GW (G0W0 from PBE) predicts that WMoO6 in Amm2, orthorhombic has a computed bandgap of 2.56 eV. In experiments on PbSe (Fm-3m), the band gap is 0.27 eV (powder, diffuse reflectance). B3PW91 gives rock salt lead selenide a computed bandgap of 1.11 eV. PET-MAD-S 1.6 (machine-learned potential) gives Pd2Ni2AuIn5 in Pm, monoclinic a volume of 18.6 Å^3/atom. PBEsol gives GeSiO4 in C2, monoclinic (under uniaxial strain of -1% in the [001] direction) (remark: doubtful) a hole effective mass (harmonic mean over directions) of 4.243 m0. PBEsol gives In2GeSiO7 in Cm (-1.5% biaxial strain in the (001) plane) a volume of 12.3 Å^3/atom. r2SCAN predicts that Cu2MgHfO4 in P-3m1 (remark: doubtful: the gap is so narrow that the bands may be crossed or inverted) has a computed bandgap of 0.08 eV. In experiments on Nb2AlC (MAX phase, P63/mmc) at ambient pressure, the band gap is 0 eV (a metal, no gap). r2SCAN gives Nb2AlC MAX phase in P63/mmc, hexagonal (at a pressure of 3 GPa) a computed bandgap of 0.00 eV. MACE-MPA-0 (machine-learned potential) predicts that Hf2Ti2VN5 in C2/m, monoclinic has a Voigt–Reuss–Hill shear modulus of 128.1 GPa, a Young's modulus (Voigt–Reuss–Hill average) of 325.9 GPa, a ν_H of 0.272, a polycrystalline longitudinal sound velocity of 6.688 km/s, a transverse wave speed c_T in a polycrystalline solid of 3.743 km/s and a Debye characteristic temperature from elastic data of 568.0 K.